Simulation summary

| formula | space group | system | functional | result | measured |
|---|---|---|---|---|---|
| CaZn2Sb2 | P-3m1 | under 2 GPa | DFT-r2SCAN | calculated minimum direct band gap 0.189 eV | CaZn2Sb2 (P-3m1) at ambient pressure: band gap = 0.26 eV (polycrystal, thermal gap from the Seebeck maximum) |
| KBiTi2O6 | P4/mmm | under 5 GPa | DFT-PBEsol | atomic volume 11 Å³/atom | - |